Simulation summary

We ran rev-vdW-DF2 on Hg₃SiS₂F₆ [P3̄m1, trigonal] and found that its atomic volume is 17.7 Å^3/atom.
When Cd₃Zn₅S₄Se₄ [P3m1, trigonal] (at a pressure of 2 GPa) is calculated with DFT-PBEsol, the atomic volume is 22.1 Å^3/atom.
When NbZrSTe₃ [P3m1, trigonal] is calculated with vdW-DF3-opt2, the atomic volume is 25.9 Å^3/atom.
When PbBi2S4 [R-3m] is calculated with vdW-DF-C09, the formation energy from the elements is -0.62 eV atom⁻¹.
We ran DFT-r2SCAN on V₅Ru₄Ni [P4/mmm, tetragonal] and found that its reflectance R at λ = 589 nm is 63.55 %, its refractive index n (λ = 589 nm) is 4.984, its extinction coefficient k at 589 nm is 4.346, its refractive index n (λ = 193 nm) is 0.781 and its extinction coefficient k at 193 nm is 2.731.
We ran mBEEF on La₂Ni₄GaAl₃ [P4̄m2, tetragonal] and found that its atomic volume is 17.3 Å^3/atom.
We ran MS-PBEl on Hf₄N₂AsS [P6̄m2, hexagonal] and found that its calculated band gap is 0.00 eV.
We ran PBEsol+SOC on PoCl2 [Fm-3m] and found that its atomic volume is 29.4 Å^3/atom. When PoCl2 (Pmmm) is measured, the volume is 23.77 Å³/atom (diffraction).
We ran DFT-HSE06 on UH2O4 [Cmce] (+3% biaxial strain in the (100) plane, other dimensions held) and found that its calculated minimum direct energy gap is 4.001 eV and its reciprocal of the direction-averaged inverse hole effective mass is 1.326 m_0.
We ran optPBE-vdW on Mg₂SiSe₄ [Fd3̄m, cubic] and found that its lowest optical phonon frequency at Γ (imaginary shown as negative) is 66.42 cm⁻¹.
When LiFeO₂ [I4₁/amd, tetragonal] is calculated with WC, the net magnetic moment μ is 0.71 μB/atom.
When Ru₂IrCo₃Ni₂ [Pmmm, orthorhombic] (+1.5% (001) biaxial strain) is calculated with DFT-PBEsol, the maximum distance from Ni to its first-shell neighbors is 2.584 Å and the lattice strain Δd/d_0 of the (001) planes is -1.534 %.